optB86b-vdW gives tetragonal Ti2AgCd (P4/mmm) a V/N of 17.4 Å³ per atom.
r²SCAN gives tetragonal KPt2B2 (I4/mmm) a V/N of 18.7 Å³ per atom.
r²SCAN gives GdPd2P2 (I4/mmm) a V/N of 16.6 Å³ per atom.
r²SCAN gives monoclinic Ra(N3)2 (P21/m) a V/N of 17.4 Å³ per atom.
r²SCAN+D4 gives IOCl5 (Cm) a V/N of 33.5 Å³ per atom.
When Sc2Co (I4/mcm) is measured, the volume is 19.04 Å³/atom (diffraction). PBE gives tetragonal Sc2Co (I4/mcm) a V/N of 18.6 Å³ per atom.
rev-vdW-DF2 predicts that orthorhombic Cs2Se (Pnma) has a V/N of 43.2 Å³ per atom.
In experiments on Pb2O3 (P21/c), the volume is 15.28 Å³/atom (diffraction). r²SCAN+rVV10 predicts that orthorhombic Pb2O3 (Pmn21) has a V/N of 16.9 Å³ per atom.
r²SCAN gives monoclinic Li4CrSbO6 (C2) a V/N of 9.1 Å³ per atom.
PBE predicts that trigonal SrMg2N2 (P-3m1) has a V/N of 14.7 Å³ per atom.
r²SCAN+D4 gives hexagonal BiHg3Te4Br (P63mc) a V/N of 33.6 Å³ per atom.
In experiments on CsAgBr2 (Cmcm), the volume is 33.86 Å³/atom (diffraction). r²SCAN predicts that orthorhombic CsAgBr2 (Cmcm) has a V/N of 34.4 Å³ per atom.